Calculated properties

Crystal	Symmetry	Case	Functional	Remark	Result	lab value
TiSSe	-	sheet, on the lattice of SnSSe	PBEsol	-	ionization potential 6.12 eV	-
monoclinic Pb6HgZnTe8	P2/m	-	optB88-vdW	-	orientationally averaged effective hole mass (harmonic average) 0.376 m_e	-
rhombohedral CoNiSi4	R-3m	under uniaxial strain of -2.4% in the [0001] direction	GFN1-xTB (tight binding)	-	volume 14.1 Å3/atom	-
orthorhombic MnFe2Pt4Ni5	Pmmm	under uniaxial strain of +1% in the [100] direction	PBEsol	-	D(E) averaged from about 0.4 eV below to about 0.4 eV above EF 0.879 states/eV per atom; near-EF spin polarization -31.72 %; highest spin magnetic moment among all atomic sites 3.409 Bohr magnetons; E_strain 0.738 meV/atom; axial stress under uniaxial loading (tensile positive) 1.887 GPa	-
rhombohedral BaSrTi2O6	R3m	(0001) in-plane biaxial strain of +1%	PBEsol+U	-	orientationally averaged effective hole mass (harmonic average) 1.232 m_e	-
La2Au2GeIn	P3m1	+3% uniaxial strain along [1-100]	PBEsol	-	volume 24.3 Å3/atom	-
trigonal Zn3S2Se	P3m1	(11-20) in-plane biaxial strain of +2.4%	LDA	-	orientationally averaged effective hole mass (harmonic average) 0.276 m_e	-
cubic V2CrCo3Ga2	Pn-3m	-	PBE	-	net magnetization 0.13 Bohr magnetons per atom	-
cubic SiSn	Fm-3m	-	PBE	without LO-TO splitting	highest Γ-point phonon frequency 183 1/cm	-
tetragonal Pb2HfZrO6	P4/mmm	external pressure of 8 GPa	MACE-MPA-0 (machine-learned potential)	without LO-TO splitting	highest Γ-point phonon frequency 797 1/cm	-
tetragonal AlNbO4	P-4m2	-	PBE	-	computed band gap Eg 2.13 eV	-
tetragonal Co4Al3Fe	P4/mmm	(100) in-plane biaxial strain of +3%	PBE	-	length of lattice vector c 2.971 Å; calculated density 6.427 g/cc; mean nearest-neighbour distance 2.491 Å; shortest Co–neighbor distance in the first coordination shell 2.479 Å; largest Co–ligand distance in the first coordination shell 2.976 Å; out-of-plane strain ε⊥ for the (100) orientation -2.796 %	-
BaAl2HfO6	P4/mmm	-	r²SCAN+rVV10	-	formation enthalpy -3.21 eV atom⁻¹	-
rhombohedral AgBiO2	R-3m	-	r2SCAN	-	volume 18.4 Å3/atom	-
LaIrSi3	I4mm	-3% biaxial strain in the (001) plane	optB88-vdW	-	D(E) averaged from about 0.2 eV below to about 0.2 eV above EF 0.295 states/eV per atom; E_strain 24.31 meV/atom; mean in-plane normal stress in the tension-positive convention -7.228 GPa	-
Sn3BrI5	P3m1	on the lattice of Ge3BrI5	HSE06@PBE	-	computed smallest direct gap 1.861 eV	-
orthorhombic Zn4Se2TeS	Pmm2	-	Stillinger-Weber (force field)	-	energy relative to the ordered I-42m structure 2.579 meV/atom	-
ZnCdGeSiO6	R3	+3% uniaxial strain along [0001]	PET-OMat-S (machine-learned potential)	-	E_strain 0.582 meV/atom; axial stress under uniaxial loading (tensile positive) -0.344 GPa	-
orthorhombic Y2Se3	Pnma	(001) in-plane biaxial strain of -1%	rev-vdW-DF2	-	orientationally averaged effective hole mass (harmonic average) 0.460 m_e; E_strain 1.963 meV/atom; mean in-plane normal stress in the tension-positive convention -1.280 GPa	-
tetragonal FeSb2	I4/mcm	under uniaxial strain of +1% in the [001] direction	PBEsol	-	average Poisson strain -0.196 %	-
rhombohedral PbRuO3	R3m	in the unit cell of PbZrO3	PBE	-	highest spin magnetic moment among all atomic sites 1.342 Bohr magnetons	-
rhombohedral Ni3Fe	R-3m	(0001) in-plane biaxial strain of +3%	PBEsol	-	D(E) averaged from about 0.2 eV below to about 0.2 eV above EF 1.270 states/eV per atom; average Fermi velocity 2.535 10⁵ m/s; near-EF spin polarization -71.58 %; highest spin magnetic moment among all atomic sites 2.547 Bohr magnetons; E_strain 23.32 meV/atom; mean in-plane normal stress in the tension-positive convention 11.07 GPa	unstrained Fe0.25Ni0.75 (Pm-3m): ordered moment = 3.1 μB (single crystal, for Fe, 300 K, atomically ordered, neutron scattering)
hexagonal Mg2MoN2F	P-6m2	-	PBEsol	-	calculated density 4.684 g/cc; mean nearest-neighbour distance 2.003 Å; a-axis length 2.984 Å; length of lattice vector c 8.805 Å; average F-site bond length (2 nearest neighbors) 1.885 Å	-
monoclinic Y4S5O	Cm	-	PBE	-	volume 22.1 Å3/atom	-
tetragonal CoCu3AgCd3	P4mm	-	PBE	not the ground state	D(E) averaged from about 0.2 eV below to about 0.2 eV above EF 0.560 states/eV per atom; near-EF spin polarization -40.20 %; highest spin magnetic moment among all atomic sites 1.422 Bohr magnetons	-
tetragonal BaFe2As2	-	-	SCAN	doubtful	volume 19.2 Å3/atom	volume = 20.43 Å³/atom (293 K, diffraction)
cubic Cu3As	I-43d	-	LDA	-	D(E) averaged from about 0.4 eV below to about 0.4 eV above EF 0.247 states/eV per atom	-
orthorhombic CaAg2ZrTe4	Cmm2	-	SevenNet-l3i5 (machine-learned potential)	-	volume 29.1 Å3/atom	-
orthorhombic MgZn3O4	Amm2	-	SevenNet-l3i5 (machine-learned potential)	-	volume 12.9 Å3/atom	-
orthorhombic K4PbI6	Pbam	-	PBEsol	-	volume 40.6 Å3/atom	-
orthorhombic WFeCo2P2	Pmc21	-	PBE	-	formation enthalpy -0.48 eV atom⁻¹	-
hexagonal MnTe	P63/mmc	external pressure of 4 GPa	revPBE	-	average Fermi velocity 2.946 10⁵ m/s; highest spin magnetic moment among all atomic sites 3.308 Bohr magnetons	MnTe (NiAs type, P63/mmc) at ambient pressure: ordered moment = 5 μB (for Mn)